Simulation summary

crystal  symmetry  case  theory  V/N [Å3/atom]  experimental value
B2NP  R3m  -  PBEsol  8.7  -
h-BN  -  -0.5% biaxial strain in the (0001) plane  LDA  8.7  unstrained BN (P63/mmc): volume 9.04 Å³/atom (diffraction)
Ru3SiGe4  P3m1  -  PET-OMat-S (machine-learned potential)  18.1  -
SnPb2S3  Immm  +1.5% biaxial strain in the (001) plane  PBE  27.1  -